Benchmark for CaCO3 (P1)

Volume. Calculations give 11.85 Å³/atom with r2SCAN. Experiment gives 12.37 Å³/atom (diffraction).